Computed values

r²SCAN run on MnFe3 (Pmm2, No. 25) finished: formation energy = 0.6 eV per atom
r²SCAN run on Ni3Cu3Sn2 (R-3m, No. 166) (remark: doubtful: it includes the strain energy of another functional's geometry) finished: formation energy = 0.0 eV per atom
GGA-PBE run on PdNiSi2 (Pmn21, No. 31) (remark: doubtful: it includes the strain energy of another functional's geometry) finished: formation energy = -0.5 eV per atom
MACE-MPA-0 (machine-learned potential) run on Ag2Cu3NiSn2 (Pm) finished: formation energy = 0.0 eV per atom
TPSS run on ScIn3O6 (R-3, No. 148) (remark: doubtful: it includes the strain energy of another functional's geometry) finished: formation energy = -2.1 eV per atom
GGA-PBE run on MgC6 (P6/mmm, No. 191) finished: formation energy = 0.1 eV per atom
PET-OMAD-S (machine-learned potential) run on Pb2CGe (R3m, No. 160) finished: formation energy = 1.0 eV per atom
GGA-PBE run on HfZrVN3 (P-3m1), P-3m1 order with 0% unlike pairs finished: formation energy = -1.4 eV per atom
GGA-PBEsol run on NbVN2 (Pmm2, No. 25) (remark: doubtful: it includes the strain energy of another functional's geometry) finished: formation energy = -1.2 eV per atom
GGA-PBEsol run on Th2N2Te (I4/mmm, No. 139) finished: formation energy = -1.9 eV per atom
PET-OMat-S (machine-learned potential) run on Ru7Pt (Im-3m, No. 229) finished: formation energy = 0.6 eV per atom
GGA-PBE run on LiNbO3 (C2/m) (remark: doubtful: it includes the strain energy of another functional's geometry) finished: formation energy = -2.5 eV per atom; vs expt.: LiNbO3 (hexagonal, R3c): formation enthalpy = -1365.2 kJ/mol (298 K)
LDA run on MgZn2O3 (P3m1, No. 156) finished: formation energy = -2.1 eV per atom
PET-OMat-S (machine-learned potential) run on Cs2LiSbCl6 (P4/mmm) finished: formation energy = -1.7 eV per atom
LDA run on InPbTe (R-3m) finished: formation energy = 0.0 eV per atom
GGA-PBE run on SrPbTi2O6 (Amm2) (remark: doubtful: it includes the strain energy of another functional's geometry) finished: formation energy = -2.7 eV per atom
PET-OMat-S (machine-learned potential) run on BaTi2Sb2S (P4/mmm, No. 123) finished: formation energy = -0.9 eV per atom
PET-OMAD-S (machine-learned potential) run on Ru5CuAl6 (Cmmm, No. 65) finished: formation energy = -0.6 eV per atom
GGA-PBE run on InGaSbAs (Pmm2) finished: formation energy = -0.2 eV per atom
GGA-PBEsol run on WSeO6 (P4mm, No. 99) finished: formation energy = -1.1 eV per atom
GGA-PBE run on spinel sodium tungstate finished: formation energy = -2.2 eV per atom; vs expt.: formation enthalpy = -1545 kJ/mol (reaction calorimetry)
PET-OMat-S (machine-learned potential) run on CdHg5Te6 (Pm, No. 6) finished: formation energy = -0.2 eV per atom
GGA-PBEsol run on TaW2CN2 (Amm2, No. 38) finished: formation energy = -0.6 eV per atom
LDA+SOC run on Ag6GaSb (P-6m2) (remark: doubtful: it includes the strain energy of another functional's geometry) finished: formation energy = 0.1 eV per atom
PBE+U run on Ba4La2Ni6O13 (Fmmm, No. 69) finished: formation energy = -2.2 eV per atom
r2SCAN+D3(BJ) run on scandium tantalate (P-4m2, No. 115) finished: formation energy = -3.4 eV per atom
PBE+D3(BJ) run on LiBiCl4 (C2/m, No. 12) finished: formation energy = -1.4 eV per atom
PBE+D3(BJ) run on water (C2221, No. 20) finished: formation energy = -1.0 eV per atom; vs expt.: H2O (ice, P63/mmc): formation enthalpy = -70.4 kcal/mol (273 K, at 0 C, from gaseous H2 and O2)
PET-OMAD-S (machine-learned potential) run on ordered In0.8Ga0.2Sb0.2As0.8 (I-4m2, No. 119) finished: formation energy = -0.2 eV per atom
GGA-PBEsol run on Sn2Zn3O5 (R3m) finished: formation energy = -1.3 eV per atom
LDA run on Pb3ZrSn2O9 (P4/mmm, No. 123) finished: formation energy = -2.1 eV per atom
GGA-PBE run on K4PbI6 (Pbam) (remark: doubtful: it includes the strain energy of another functional's geometry) finished: formation energy = -1.4 eV per atom